Crystal  Symmetry  Functional  Atomic volume [Å^3/atom]  measured
LaPd3Si2  P6/mmm, hexagonal  r2SCAN meta-GGA  17.8  -
Pt3Ga5  I4/m, tetragonal  r2SCAN meta-GGA  16.7  -
PuOTe  P4/nmm, tetragonal  r2SCAN meta-GGA  20.4  -
Cu2V2O7  Cmcm, orthorhombic  r2SCAN+U+rVV10  12.9  Cu2V2O7 (Fdd2): volume = 12.71 Å³/atom (diffraction)
CsGe6Nb24Te24  P-62m, hexagonal  r2SCAN+rVV10  28.4  -
CaNiO3  P6_322, hexagonal  r2SCAN meta-GGA  12.2  -
LiCu2TaS4  P-42m, tetragonal  r2SCAN+rVV10  22.1  -
NaLiAl3SbTe4  P1, triclinic  r2SCAN+rVV10  31.1  -
Bi4TeSe5  R-3m  r2SCAN+rVV10  30.2  -
MnGa3Nb12O35F  P1, triclinic  r2SCAN meta-GGA  11.9  -
La2O2(SO4)  C2/c, monoclinic  HSE06 hybrid DFT  13.8  -
NdNiSi  P4/nmm, tetragonal  r2SCAN+rVV10  18.9  -
Li3SnF6  R-3, rhombohedral  r2SCAN+rVV10  12.3  -
CsSe3S3  P-1  r2SCAN+rVV10  31.1  -
Ca3Ru2O7  Cmc21  r2SCAN+rVV10  12.0  -
alpha-Ta5Si3  I4/mcm, tetragonal  r2SCAN meta-GGA  15.8  volume = 15.76 Å³/atom (diffraction)
Zn2Sn2AsP3  C2  HSE06 hybrid DFT  23.4  -
Ba4Sr2Ti2V3O16  I4/mmm  r2SCAN meta-GGA  12.7  -
BiBO3  P213  r2SCAN meta-GGA  22.6  BiBO3 (P21/c): volume = 13.07 Å³/atom (diffraction)
KNaCuP  Pmma  r2SCANh  23.0  -
Ta2C3  I-43d, cubic  r2SCAN meta-GGA  10.1  -
Zr7ReN8  Fm-3m, cubic  DFT (PBEsol)  11.5  -
SnB2O5  P2_1/c, monoclinic  r2SCAN meta-GGA  8.5  -
Pt5Cu3Zn  P-3m1  r2SCAN meta-GGA  14.0  -